Sc₃SiSb (I4/mmm) was studied in r²SCAN, where its volume equals 22.4 Å³/atom.
SnPbPt₂Th₂ (P4̄m2) was studied in r²SCAN+rVV10, where its volume equals 26.2 Å³/atom.
Within r²SCAN+rVV10, La4Os2Si2SbO2Br (P4/nmm) is found to have a volume of 21.4 Å³/atom.
Within r²SCAN+rVV10, CsCl-type InRh is found to have a volume of 16.2 Å³/atom. Experiment gives it a volume of 16.32 Å³/atom (diffraction).
Mg4SnGe11Se24 (P312) was studied in r²SCAN+rVV10, where its volume equals 24.1 Å³/atom.
Ba2RuSn3 (P-62m) was studied in r²SCAN, where its volume equals 31.9 Å³/atom.
Within r²SCAN, Pt₂CoB₂ (R3̄m) is found to have a volume of 11.4 Å³/atom.
Within r²SCAN+rVV10, BeHgTe₂ (P4̄2c) is found to have a volume of 27.9 Å³/atom.
Within r²SCAN, WLaBaNaO₆ (Pnnn) is found to have a volume of 15.1 Å³/atom.
Within r²SCAN, MoTa₃C₄ (Pm3̄m) is found to have a volume of 10.9 Å³/atom.
Pt₆Mg₂B (Fm3̄m) was studied in r²SCAN, where its volume equals 14.7 Å³/atom.
Within r²SCAN+rVV10, As₉S₇ (P1) is found to have a volume of 25.4 Å³/atom.